MACE-MPA-0 (machine-learned potential) run on MnFeCo (P3m1), +0.8% [112̄0] uniaxial strain finished: volume = 10.8 Å³ per atom
WC run on Hg₃SeTe₂ (C222) finished: volume = 33.6 Å³ per atom
PET-MAD-S 1.6 (machine-learned potential) run on CsKAgBiBr₆ (F4̄3m), +1.5% isotropic strain within the (110) plane finished: volume = 36.4 Å³ per atom
DFT (PBE) run on TlFeO3 (R-3c), spins ferromagnetic finished: volume = 11.4 Å³ per atom; vs experiment: TlFeO3 (Pnma): volume = 11.28 Å³/atom (diffraction)
CHGNet 0.3.0 (machine-learned potential) run on LaNiBN (P4/nmm), +0.8% biaxial strain in the (110) plane finished: volume = 13.2 Å³ per atom; vs experiment: unstrained LaNiBN (P4/nmm): volume = 13.29 Å³/atom (diffraction)
PET-OMat-S (machine-learned potential) run on Gd₂MnAlO₆ (R3̄), under 16 GPa finished: volume = 10.3 Å³ per atom
PBE+D3(BJ) run on anti-Ruddlesden-Popper Ca₄Sb₂O, +1.6% isotropic strain within the (001) plane finished: volume = 25.6 Å³ per atom; vs experiment: unstrained Ca4Sb2O (I4/mmm): volume = 25.53 Å³/atom (diffraction)
DFT (r2SCAN) run on rock-salt CeO finished: volume = 15.3 Å³ per atom
rVV10 run on GaB3N2As2 (Pmm2), at 6 GPa finished: volume = 13.0 Å³ per atom
PET-OMAD-S (machine-learned potential) run on ZrTaWN₃ (P3m1), under 20 GPa finished: volume = 10.1 Å³ per atom
SCAN run on β-AgI finished: volume = 35.3 Å³ per atom; vs experiment: volume = 34.03 Å³/atom (diffraction)
PBE+D3(BJ) run on NbPt₃S₆Se₂ (P2/m), under 2 GPa finished: volume = 18.0 Å³ per atom